DFT results

## B1 caesium hydride
PET-OMAD-S (machine-learned potential) results
polycrystalline shear modulus in the Voigt-Reuss-Hill approximation: 6.62 GPa
Hill Young's modulus EH: 16.07 GPa
C11: 24.29 GPa
C12: 1.84 GPa
C44: 4.58 GPa
Voigt-Reuss-Hill Poisson ratio ν_VRH: 0.213

## Ba4Se3O (space group Pm-3m, No. 221)
DFT-PBE results
conduction-band effective mass: 0.43 m_e

## GaAs (gallium monoarsenide), at 2 gigapascals
HSE06@PBE results
calculated Eg^dir: 1.501 eV
experimental value: GaAs (F-43m) at ambient pressure: band gap = 1.42 eV (300 K, bulk)

## In3GaAs4 (space group P-4m2, No. 115)
PET-OMAD-S (machine-learned potential) results
bulk modulus B0: 54 GPa

## ZrSiC2 (space group P3m1, No. 156)
DFT-PBEsol results
mean atomic volume: 13.1 Å³ per atom

## Pt (platinum)
DFT (LDA) results
mean atomic volume: 14.7 Å³ per atom
experimental value: volume = 15.08 Å³/atom (diffraction)

## zincblende boron monophosphide, at 10 gigapascals
DFT-PBEsol results
bulk modulus B0: 206 GPa
experimental value: BP (zinc blende, F-43m) at ambient pressure: bulk modulus = 173 GPa (elastic measurements)

## Ga2SbP (space group P-4m2, No. 115)
DFT-PBE results
GaSb–GaP mixing energy (F-43m endmembers as reference): 67.20 meV/atom

## hcp Mg (space group P63/mmc)
DFT-r2SCAN results
near-Fermi-level density of states (DOS, window half-width ≈ 0.4 eV): 0.366 states/eV per atom

## ZrTa2C3 (space group Immm, No. 71)
DFT-PBEsol results
elastic-constant Debye temperature TD: 626.7 K

## TiN (titanium(III) nitride)
DFT (LDA) results
mean atomic volume: 9.1 Å³ per atom
experimental value: volume = 9.49 Å³/atom (diffraction)

## B2NP (space group Amm2, No. 38), uniaxially strained by -1.5% along [100]
GW (G0W0@PBEsol) results
calculated Eg^dir: 2.015 eV